Simulation summary

- triclinic Cu8B24S13 in P1: r²SCANh cell volume per atom 13 A^3/atom
- RbInSe2 in I4/mcm: HSEsol cell volume per atom 30 A^3/atom; vs experiment: RbInSe2 (C2/c): volume 32.77 Å³/atom (diffraction)
- tetragonal MnKF3 in I4/mcm: DFT-r2SCAN cell volume per atom 15 A^3/atom; vs experiment: MnKF3 (Pm-3m): volume 14.66 Å³/atom (190 K, diffraction)
- hexagonal NbKCl3 in P63/mmc: DFT-r2SCAN cell volume per atom 26 A^3/atom
- TiIr2 in Pnma: DFT-PBE cell volume per atom 15 A^3/atom
- hexagonal GaFe3Te2 in P63/mmc: DFT-PBE cell volume per atom 21 A^3/atom
- tetragonal Al2MgS4 in I-4: r²SCAN+rVV10 cell volume per atom 22 A^3/atom; vs experiment: Al2MgS4 (Pnma): volume 19.10 Å³/atom (diffraction)
- KMoO3 in Pm-3m: r²SCANh cell volume per atom 12 A^3/atom
- TiNb3O6 in R-3: DFT-PBE cell volume per atom 13 A^3/atom
- monoclinic PdCuCsF6 in C2/c: DFT-r2SCAN cell volume per atom 16 A^3/atom
- orthorhombic Pd4Y3Ge4 in Immm: DFT-r2SCAN cell volume per atom 19 A^3/atom
- SrSnN2 in I-42d: DFT-r2SCAN cell volume per atom 17 A^3/atom
- ZnAl2S4 in Fd-3m: HSE06+D3 cell volume per atom 17 A^3/atom; vs experiment: volume 17.88 Å³/atom (diffraction)
- monoclinic RuO5S in C2/c: DFT-r2SCAN cell volume per atom 12 A^3/atom
- SiP2H2 in Fdd2: DFT-r2SCAN cell volume per atom 16 A^3/atom
- Ti2PoO6 in P-31m: DFT-r2SCAN cell volume per atom 12 A^3/atom